stannite-type Cu2HgSnSe4 | PET-OMAD-S (machine-learned potential) | volume: 24 Å³ per atom [expt.: volume = 24.25 Å³/atom (diffraction)]
intermetallic ZrNb3Co (space group R3m) | DFT-r2SCAN | volume: 17 Å³ per atom
Ca2Ir3As4 (space group P4mm), +1.5% uniaxial strain along [001] | rev-vdW-DF2 (remark: doubtful) | density of states within about 0.2 eV of the Fermi level: 0.408 states/eV per atom
KNbO3 (space group P4mm), +2% biaxial strain in the (110) plane | GLLB-SC (remark: doubtful) | hole mass (harmonic mean over directions): 1.513 m_e
Pb3In2O6 (space group I4/mmm) | r²SCAN+rVV10 | onset of strong absorption (10 per μm): 2.606 eV | reflectance at 589 nm: 23.11 % | refractive index at 589 nm: 2.842 | extinction coefficient at 589 nm: 0.154 | refractive index at 193 nm: 2.252 | extinction coefficient at 193 nm: 1.667
high-temperature La2WO6, biaxial ε∥ = -1.5%, (001) plane | DFT-r2SCAN | longest distance from O to its first shell of neighbours: 2.620 Å | strain normal to the (001) plane: 1.448 %
intermetallic LaZn3Al (space group I4mm), pressure: 2 GPa | DFT-r2SCAN | change in volume: -2.512 %
yttrium scandium indium oxide (Y3ScIn4O12) (space group Pm) | DFT-r2SCAN | energy of formation: -2.8 eV per atom
C8H8O2Se2 (space group P-1), constrained to the C8H8O2S2 lattice | HSE06+D3 (remark: doubtful) | hole mass (harmonic mean over directions): 2.453 m_e
Ba2Ca2Zn2AsPBi2 (space group Cm), pressure: 6 GPa | DFT-HSE06 | calculated band gap: 0.6 eV
intermetallic Hf5W4 (space group I4/mmm) | DFT-r2SCAN | density of states within about 0.2 eV of the Fermi level: 1.113 states/eV per atom
magnesium mercury zinc telluride (Mg2Hg2ZnTe5) (space group I-4m2), biaxial ε∥ = +1%, (001) plane | DFT-r2SCAN | lattice constant a: 4.602 Å | lattice constant c: 31.76 Å | density: 5.695 g/cm³ | mean distance to the nearest neighbour: 2.779 Å | shortest distance from Te to its first shell of neighbours: 2.707 Å | longest distance from Te to its first shell of neighbours: 2.849 Å